Computed values

LDA predicts that a (110)-oriented slab of AgCuAl2 (around 8 angstroms thick, outermost silver swapped out for gold) (remark: doubtful) has a density of electronic states g(E) within roughly 0.2 eV on either side of the Fermi level of 0.355 states/eV per atom.
LDA gives an isolated sheet of ZrSn2S6 (C2/m) (2L) a harmonic average of the effective mass of holes over crystal directions of 0.964 m₀.
PBEsol gives the (11-20) surface of Ge3Si2C (P3m1) (7.4 Å film) a surface energy σ of 0.95 J m-2.
PET-OMAD-S (machine-learned potential) gives the (11-20) surface of Ca2N (R-3m) (5.3 Å slab) a surface energy σ of 0.78 J m-2.
PBE gives Rb2Sn2O3 (R-3m) a density of 4.398 g/cc, an avg. NN distance r_NN of 2.380 Å, a lattice parameter a of 6.238 Å, a c lattice constant of 15.34 Å and a mean interatomic distance between rubidium and its 6 nearest neighbouring atoms of 3.123 Å. In the lab, Rb2Sn2O3 (R-3m) shows a = 6.086, c = 15.101 Å (diffraction).
RPBE predicts that the (110) surface of SrZn2Ag (P4/mmm) (12.1 Å slab) has a vacuum work function of 2.80 eV.
SevenNet-l3i5 (machine-learned potential) predicts that a neutral Te-on-Se antisite in Mg4S2SeTe (P3m1) (32-atom cell, from the pure elements) has a defect formation enthalpy ΔH_f of 0.97 eV.
PET-OMAD-S (machine-learned potential) predicts that the (110) surface of Cu (Fm-3m) (18.9 Å slab) has a surface energy σ of 1.96 J m-2. Measurements on Cu (Fm-3m) find a mean surface energy of 1.65 J/m² (solid-vapour).
rev-vdW-DF2 gives the (100) surface of SnPb2CGe2 (I-4m2) (8.3 Å slab) a vacuum work function of 4.28 eV.
LDA predicts that the (11-20) surface of TiSiC2 (P6_3mc) (8.1 Å slab) (remark: doubtful: it includes the strain energy of another functional's geometry) has a surface energy σ of 2.34 J m-2.
PBE predicts that the (100) surface of InBi (P4/nmm) (14.9 Å film) has an avg. NN distance r_NN of 3.126 Å, a z_max − z_min of the slab's atomic positions of 12.26 Å and a min. internuclear distance of 3.099 Å.
PBEsol gives the (010) surface of Si2GeC (Cm) (3.4 Å slab) an E_vac − E_CBM of 4.09 eV.